Calculated properties

Calculations on NaAl2S3I [No. 8] with r2SCAN yield a lowest ω_opt(Γ) (< 0 if imaginary) of 38.97 cm-1, an ε∞ (isotropic average) of 3.700 and an orientationally averaged refractive index in the long-wavelength limit of 1.924. With r²SCAN+D4, we obtain for barium lanthanum sulfide (BaLa2S4) [No. 227] an ε∞ (isotropic average) of 4.471, an orientationally averaged refractive index in the long-wavelength limit of 2.114 and a ne − no of 0.000. Calculations on Na2SICl3Br2 [No. 42] with PBEsol yield a lowest ω_opt(Γ) (< 0 if imaginary) of -43.60 cm-1, an ε∞ (isotropic average) of 4.792 and an orientationally averaged refractive index in the long-wavelength limit of 2.189. Calculations on TaAgPd intermetallic [No. 40] with SOGGA yield an incompressibility of 209 GPa. Calculations on Mg2NiCu intermetallic [No. 225] with optPBE-vdW yield a lowest ω_opt(Γ) (< 0 if imaginary) of 109.1 cm-1. With r2SCAN, we obtain for Tl4As3Bi [P-43m] (remark: without LO-TO splitting) a top zone-centre optical mode of 170 cm-1. Calculations on MgInAl intermetallic [No. 74] with PBEsol (remark: doubtful) yield an electronic density of states near the Fermi level (within about 0.2 eV) of 0.404 states/eV per atom. With r2SCAN, we obtain for Hf6Mo3Tl2In [Cmmm] a cell volume per atom of 20.1 Å^3/atom. Calculations on Sc2S2Se [No. 71] with r2SCAN yield a formation energy from the elements of -2.12 eV per atom. Calculations on boron tribromide [No. 176] (at a pressure of 1 GPa) with HSE06+D3 yield a cell volume per atom of 29.6 Å^3/atom. As measured, BBr3 (P63/m) at ambient pressure has a volume of 30.65 Å³/atom (diffraction). With PBEsol, we obtain for lead calcium tin telluride (Pb2CaSnTe4) [No. 10] a calculated direct band gap of 0.497 eV. Calculations on Pb6STe5 [P-3m1] with LDA yield a C13 of 38.78 GPa, a C33 of 74.00 GPa, a C44 of 51.19 GPa, a Poisson's ratio (Voigt–Reuss–Hill average) of 0.244, a polycrystalline longitudinal elastic wave velocity vl of 3.284 km/s and a polycrystalline shear wave velocity of 1.911 km/s. With SevenNet-l3i5 (machine-learned potential), we obtain for GaAuBi2 intermetallic [No. 160] a C44 of 4.34 GPa, a Poisson's ratio (Voigt–Reuss–Hill average) of 0.452, a polycrystalline longitudinal elastic wave velocity vl of 2.326 km/s, a polycrystalline shear wave velocity of 0.690 km/s and a Debye temperature from elastic constants of 73.14 K. With RS-DDH, we obtain for RbAgTl2BrCl3 [No. 6] a calculated direct band gap of 4.576 eV. With HSE12s, we obtain for zirconium nickel arsenide (ZrNiAs) [No. 194] a cell volume per atom of 15.7 Å^3/atom. With r2SCAN, we obtain for PbZn3TeSeS2 [No. 6] a me* of 0.35 m0. With GAM, we obtain for KIrSe2 [R-3m] a harmonic mean of the directional hole effective masses of 0.995 m0. Calculations on tungsten [No. 223] (uniaxial [110] strain of +0.5%) with HSE06 yield a calculated electronic band gap of 0.00 eV. Experimentally, unstrained W (β, Pm-3n) has a band gap of 0 eV (a metal, no gap). With HSE06, we obtain for potassium lithium cadmium telluride (KLiCdTe2) [No. 119] a calculated electronic band gap of 2.19 eV. With EV93, we obtain for gallium aluminum arsenide (Ga4AlAs5) [No. 119] a harmonic mean of the directional hole effective masses of 0.161 m0. With RS-DDH, we obtain for α-Bi2SeO5 [Aem2] (+0.8% biaxial strain in the (100) plane) a calculated direct band gap of 4.558 eV. Calculations on calcium bismuth oxide (CaBi2O6) [No. 162] with r2SCAN (remark: without LO-TO splitting) yield a top zone-centre optical mode of 578 cm-1. Calculations on scandium zirconium oxide (Sc2ZrO) [No. 194] with PBEsol+U yield a cell volume per atom of 16.8 Å^3/atom. With HSE06, we obtain for BaAu2BP [No. 107] a lowest ω_opt(Γ) (< 0 if imaginary) of 37.74 cm-1.